ordered Ge0.25Si0.75S2 (P-4) by hybrid DFT (HSE06) → computed smallest direct gap 3.84 eV, computed electronic band gap Eg with SOC included 3.77 eV
MgSiAs2 (P-4m2) by DFT (r2SCAN) → computed smallest direct gap 0.56 eV; vs experiment: MgSiAs2 (I-42d): optical gap = 1.83 eV (at an unstated temperature)
BeSn2O5 (Cmcm) by hybrid DFT (HSE06) → computed smallest direct gap 3.91 eV, density 5.83 g/cm^3, E_compound − E_competing phases 171 meV per atom
Na4Zn3V3O12Cl (P-43n) by hybrid DFT (HSE06) → computed smallest direct gap 5.11 eV
KAuS (Ccc2) by HSEsol → computed smallest direct gap 3.10 eV, density 5.30 g/cm^3, E_compound − E_competing phases 41 meV per atom
K2ZrO3 (Cmc2_1) by HSE06+D3 → computed smallest direct gap 5.52 eV, density 3.52 g/cm^3; vs experiment: K2ZrO3 (Pnma): density = 3.3 g/cm³ (single crystal, X-ray density, X-ray diffraction)
KNaMg2H2F4 (P4/mmm) by hybrid DFT (HSE06) → computed smallest direct gap 6.87 eV
Cu4MgNb2Te8 (C222) by hybrid DFT (HSE06) → computed smallest direct gap 1.46 eV
RbTlZnSiTe4 (C2/c) by hybrid DFT (HSE06) → computed smallest direct gap 1.72 eV, computed electronic band gap Eg with SOC included 1.58 eV, density 4.98 g/cm^3, E_compound − E_competing phases 15 meV per atom
Ba2CeTiO6 (Fm-3m) by DFT (PBEsol) → computed smallest direct gap 2.29 eV
YGeSbTe4 (P2_1/m) by hybrid DFT (HSE06) → computed smallest direct gap 0.99 eV
Ra2LuPaO6 (Fm-3m) by PBE0 → computed smallest direct gap 6.30 eV, computed electronic band gap Eg with SOC included 5.94 eV, density 9.36 g/cm^3, E_compound − E_competing phases -83 meV per atom